We ran PBE on Ga3 O6 Sc1 (R3) (remark: without LO-TO splitting) and found that its top zone-centre optical mode is 638 cm-1.
We ran r2SCAN on As6 Ga5 In1 (P3m1) (-2% uniaxial strain along [0001]) (remark: without LO-TO splitting) and found that its top zone-centre optical mode is 286 cm-1.
When C2 N3 Nb2 Ti3 (R3m) is calculated with MACE-MPA-0 (machine-learned potential) (remark: without LO-TO splitting), the top zone-centre optical mode is 646 cm-1.
When hcp palladium (P6$_{3}$/mmc) (+2% biaxial strain in the (10-10) plane, other dimensions held) is calculated with r2SCAN (remark: without LO-TO splitting), the top zone-centre optical mode is 187 cm-1.
We ran PET-OMat-S+D3(BJ) (machine-learned potential) on Bi2 Sb2 Sn1 Te7 (P$\bar{3}$m1) (at 0.5 GPa) (remark: without LO-TO splitting) and found that its top zone-centre optical mode is 156 cm-1.
We ran Tersoff (force field) on SiGe (P3m1) (-0.8% biaxial strain in the (0001) plane) (remark: without LO-TO splitting) and found that its top zone-centre optical mode is 517 cm-1. In the lab, Si0.5Ge0.5 (diamond-type random alloy, Fd-3m) shows a highest zone-centre phonon of 490 cm⁻¹ (film, 300 K, Raman scattering).
We ran PBE on Ba1 Bi2 Mg2 (P$\bar{3}$m1) (-1.5% biaxial strain in the (0001) plane) (remark: without LO-TO splitting) and found that its top zone-centre optical mode is 222 cm-1.
When Pt6TeSe5 (R32) is calculated with MACE-MPA-0 (machine-learned potential) (remark: without LO-TO splitting), the top zone-centre optical mode is 179 cm-1.
We ran PBEsol on InS (I4/mcm) (remark: without LO-TO splitting) and found that its top zone-centre optical mode is 334 cm-1. As measured, InS (Pnnm) has a highest zone-centre phonon of 317.6 cm⁻¹ (single crystal, 300 K, Raman scattering).
When Ca2 O6 Sn1 Ti1 (P4mm) (on the lattice of Pb2TiSnO6) is calculated with PBEsol (remark: without LO-TO splitting), the top zone-centre optical mode is 775 cm-1.
When Ag1 Co1 (P2/m) is calculated with MACE-MPA-0 (machine-learned potential) (remark: without LO-TO splitting), the top zone-centre optical mode is 227 cm-1.
We ran PBEsol on In1 Na1 S2 (R$\bar{3}$m) (remark: without LO-TO splitting) and found that its top zone-centre optical mode is 285 cm-1. Experiment gives In1 Na1 S2 (rhombohedral layered, R-3m) a highest zone-centre phonon of 293 cm⁻¹ (film, 300 K, Raman).
When Ge1 Si2 (I$\bar{4}$m2) is calculated with MACE-MPA-0 (machine-learned potential) (remark: without LO-TO splitting), the top zone-centre optical mode is 393 cm-1.
We ran GFN1-xTB (tight binding) on PtS (P42/mmc) (-1% biaxial strain in the (001) plane) (remark: doubtful: it relaxed to a cell whose proportions differ from the given one's by over 8%; without LO-TO splitting) and found that its top zone-centre optical mode is 368 cm-1.
When Au2 Ti1 (I4/mmm) is calculated with PBE (remark: without LO-TO splitting), the top zone-centre optical mode is 208 cm-1.
We ran PBE on Zr3GeO8 (P2/m) (remark: without LO-TO splitting) and found that its top zone-centre optical mode is 750 cm-1.
We ran PET-MAD-S 1.6 (machine-learned potential) on Bi1 Cu3 (Fm$\bar{3}$m) (remark: without LO-TO splitting) and found that its top zone-centre optical mode is 125 cm-1.
When 2H-tungsten diselenide (+1% uniaxial strain along [11-20]) is calculated with LDA (remark: without LO-TO splitting), the top zone-centre optical mode is 309 cm-1. When unstrained WSe2 (P63/mmc) is measured, the highest zone-centre phonon is 310 cm⁻¹ (resonant Raman scattering).
When Hg2SSe (Cm) is calculated with Stillinger-Weber (force field) (remark: without LO-TO splitting), the top zone-centre optical mode is 339 cm-1.
When Bi1 Ca4 O1 Sb1 (I4mm) is calculated with PBE (remark: without LO-TO splitting), the top zone-centre optical mode is 302 cm-1.
When Br1 Cl2 Cs3 (P$\bar{6}$m2) is calculated with PET-MAD-S 1.6 (machine-learned potential) (remark: without LO-TO splitting), the top zone-centre optical mode is 149 cm-1.
When γ-titanium monohydride (P4$_{2}$/mmc) is calculated with PBEsol (remark: without LO-TO splitting), the top zone-centre optical mode is 1460 cm-1.
When zincblende gallium(III) arsenide (F$\bar{4}$3m) (+3% biaxial strain in the (001) plane, other dimensions held) is calculated with optB88-vdW (remark: without LO-TO splitting), the top zone-centre optical mode is 236 cm-1. In the lab, unstrained GaAs (F-43m) shows a highest zone-centre phonon of 269 cm⁻¹ (far-infrared ellipsometry).
We ran r2SCAN on HfNbC2 (P4/mmm) (remark: without LO-TO splitting) and found that its top zone-centre optical mode is 623 cm-1.
When Ge1 O3 Sn1 (Amm2) is calculated with PBE (remark: without LO-TO splitting), the top zone-centre optical mode is 658 cm-1.
When potassium triselenide (Cmc2$_{1}$) (-3% biaxial strain in the (010) plane) is calculated with r2SCAN (remark: without LO-TO splitting), the top zone-centre optical mode is 251 cm-1.
We ran CHGNet 0.3.0 (machine-learned potential) on a sheet of Mo2 S3 Se1 (-0.8% biaxial strain in its plane) (remark: without LO-TO splitting) and found that its top zone-centre optical mode is 403 cm-1.
When VFe2Al (Fm-3m) (-1% biaxial strain in the (110) plane) is calculated with WC (remark: without LO-TO splitting), the top zone-centre optical mode is 405 cm-1.
When diamond (carbon) (-1.5% uniaxial strain along [110]) is calculated with r²SCAN+D3(BJ) (remark: without LO-TO splitting), the top zone-centre optical mode is 1370 cm-1. Measurements on unstrained C (diamond, Fd-3m) find a highest zone-centre phonon of 1332 cm⁻¹ (single crystal, T2g, Raman).
When Zn2SeTe (R3m) (+1% biaxial strain in the (0001) plane) is calculated with PBEsol (remark: without LO-TO splitting), the top zone-centre optical mode is 211 cm-1.
We ran PBE+D3(BJ) on V2SSe3 (P-3m1) (remark: without LO-TO splitting) and found that its top zone-centre optical mode is 392 cm-1.
We ran EAM (force field) on tetrataenite (FeNi) (remark: without LO-TO splitting) and found that its top zone-centre optical mode is 297 cm-1.